Calculated properties

Calculations on gamma-copper(I) iodide with RPBE+U yield a mean electron effective mass of 0.20 electron masses. Measurements on it find an electron mass of 0.3 m_e (quoted handbook value). With PBE+D3(BJ), we obtain for VAsO5 (vanadyl arsenate) [No. 2] ((001)-plane biaxial strain: +1%) a lattice constant a of 5.972 Å, a lattice constant b of 6.404 Å, a lattice constant c of 6.586 Å, a density of 3.191 g/cm³, a mean distance to the nearest neighbour of 1.678 Å and a shortest distance from V to its first shell of neighbours of 1.562 Å. With GGA-PBE, we obtain for Cd4Mg2S7Zn [No. 166] a lattice constant a of 3.790 Å, a lattice constant c of 65.28 Å, a density of 4.833 g/cm³, a mean distance to the nearest neighbour of 2.665 Å, a shortest distance from Cd to its first shell of neighbours of 2.721 Å and a longest distance from Cd to its first shell of neighbours of 2.740 Å. With PET-OMat-S (machine-learned potential), we obtain for Ta2NbCN2 [Pm] (+1.5% biaxial strain in the (100) plane) an energy relative to the unstrained cell of 9.862 meV/atom and a mean in-plane stress, positive in tension of 8.364 GPa. With GW (G₀W₀@PBE), we obtain for CuAu-ordered GaP0.5As0.5 a calculated band gap of 1.74 eV. When GaP0.5As0.5 (alloy, F-43m) is measured, the band gap is 2.0 eV (300 K). Calculations on Bi4Te2Se [R-3m] with GGA-PBE yield a volume of 34.9 Å³ per atom. Calculations on LaScO3 [R-3c] (at 2 GPa) with DFT-LDA yield a lattice constant a of 5.682 Å, a lattice constant c of 13.52 Å, a density of 6.114 g/cm³, a mean distance to the nearest neighbour of 2.109 Å, a shortest distance from La to its first shell of neighbours of 2.328 Å and a longest distance from La to its first shell of neighbours of 2.328 Å. Measurements on LaScO3 (perovskite, Pnma) at ambient pressure find a density of 5.786 g/cm³ (from unit-cell volume). Calculations on Ge2NiPt [No. 11] ((001)-plane biaxial strain: +0.75%) with optB88-vdW yield a density of states within about 0.2 eV of the Fermi level of 0.374 states/eV per atom, an energy relative to the unstrained cell of 1.062 meV/atom and a mean in-plane stress, positive in tension of 1.463 GPa. With GGA-PBEsol, we obtain for bcc Fe [Im-3m] an elastic constant C44 of 125.4 GPa, a largest spin moment on one atom of 2.084 μB, a Poisson's ratio (Hill average) of 0.296, a longitudinal speed of sound in a polycrystal of 6.409 km/s, a transverse speed of sound in a polycrystal of 3.450 km/s and an elastic Debye temperature of 518.7 K. In the lab, it shows a C44 of 116 GPa (α, 298 K), an ordered moment of 2.2 μB (for Fe, polarized neutron diffraction), a Poisson's ratio of 0.29 (α, 298 K), a longitudinal speed of sound of 5.85 km/s (293 K, isotropic solid), a transverse speed of sound of 3.24 km/s (polycrystal, 295 K) and a Debye temperature of 453 K (calorimetric, heat capacity Debye fit). Calculations on CaO6SrTi2 [No. 63] ((001)-plane biaxial strain: +1%) with PW91 (remark: doubtful) yield a hole mass (harmonic mean over directions) of 1.764 m_e. Calculations on L10 PdPt ((001)-plane biaxial strain: -0.5%) with MACE-MPA-0 (machine-learned potential) (remark: without LO-TO splitting) yield a highest zone-center phonon frequency of 190 cm⁻¹. With GGA-PBEsol, we obtain for CrHSe2 [No. 63] a density of 4.827 g/cm³, a mean distance to the nearest neighbour of 2.124 Å, a lattice constant a of 3.685 Å, a lattice constant b of 15.83 Å, a lattice constant c of 4.976 Å and a mean distance from the Cr site to its 6 nearest neighbours of 2.505 Å. With r²SCAN, we obtain for NaP2Sb [No. 227] a calculated band gap of 0.00 eV. Calculations on AlN (aluminum nitride) [No. 225] ((001)-plane biaxial strain: -1%) with HSE06@PBE yield a calculated smallest direct gap of 6.909 eV. In experiments on AlN (F-43m), the smallest direct gap is 5.93 eV (film, spectroscopic ellipsometry). Calculations on GeO6Si2 [No. 21] with HSE06@PBE yield a calculated smallest direct gap of 6.399 eV. Calculations on AlIn2O6Sc [No. 146] with GGA-PBE yield a mean electron effective mass of 0.32 electron masses.